DFT results

DFT (PBEsol) gives trigonal SrNb2O6 (strontium metaniobate) (P-31m) (-0.8% biaxial strain in the (0001) plane) (remark: doubtful) a hole mass (harmonic mean over directions) of 3.600 m_e.

DFT (PBEsol) predicts that orthorhombic MgLi2SiS4 (Aem2) has a density of 2.003 g/cm³, a mean distance to the nearest neighbour of 2.198 Å, a lattice constant a of 7.991 Å, a lattice constant b of 7.404 Å and a lattice constant c of 10.90 Å.

TPSSh predicts that trigonal BaZn2As2 (P-3m1) (-2% biaxial strain in the (0001) plane) has a calculated band gap of 0.84 eV. Measurements on unstrained BaZn2As2 (tetragonal ThCr2Si2-type (beta), I4/mmm) find a band gap of 0.23 eV (ceramic, four-probe dc conductivity).

rev-vdW-DF2 predicts that rhombohedral YOI (yttrium oxide iodide) (R-3m) (-2.4% biaxial strain in the (0001) plane) has a volume of 22.5 Å³ per atom.

MS2 gives orthorhombic HfTi3C2N2 (Pmmm) (+0.5% biaxial strain in the (001) plane) a density of states within about 0.2 eV of the Fermi level of 0.279 states/eV per atom.

DFT (r2SCAN) gives orthorhombic AgCuZnSnTe4 (Ama2) a volume of 30.4 Å³ per atom.

optPBE-vdW gives orthorhombic GaIn3P2Sb2 (Amm2) a calculated band gap of 0.00 eV.

DFT (r2SCAN) gives cubic Mg2Pd6B (Fm-3m) (+3% uniaxial strain along [110]) a volume of 14.7 Å³ per atom.

DFT (PBEsol) gives monoclinic Pd5Ni4 (C2/m) (remark: doubtful) a spin polarisation near the Fermi level of -76.06 %.

SevenNet-l3i5 (machine-learned potential) predicts that orthorhombic PbAl2ZrO6 (Amm2) has a bulk modulus of 140 GPa.

DFT (PBEsol) gives monoclinic Li3PSSe3 (Cm) a static dielectric constant of 8.1.

DFT (r2SCAN) predicts that monoclinic Pb3Se4 (C2/m) has a density of 7.308 g/cm³, a mean distance to the nearest neighbour of 2.907 Å, a lattice constant a of 15.52 Å, a lattice constant b of 4.190 Å, a lattice constant c of 7.240 Å and a β of the conventional cell of 115.2 °.

WC predicts that rhombohedral Sc2InS (R3m) has a calculated band gap of 0.00 eV.

r2SCAN+D3(BJ) gives monoclinic C10H4Cl4N2O2 (C2/c) a lowest optical phonon at the zone centre (negative if imaginary) of 24.08 cm⁻¹.

PET-OMat-S (machine-learned potential) predicts that rhombohedral Mg2Fe3Ge (R-3m) has an elastic constant C44 of 54.90 GPa, a Poisson's ratio (Hill average) of 0.252, a longitudinal speed of sound in a polycrystal of 5.622 km/s, a transverse speed of sound in a polycrystal of 3.238 km/s and an elastic Debye temperature of 438.8 K.

SevenNet-l3i5 (machine-learned potential) gives trigonal V2IrNi2Si4 (P3m1) (-1% uniaxial strain along [0001]) a volume of 14.2 Å³ per atom.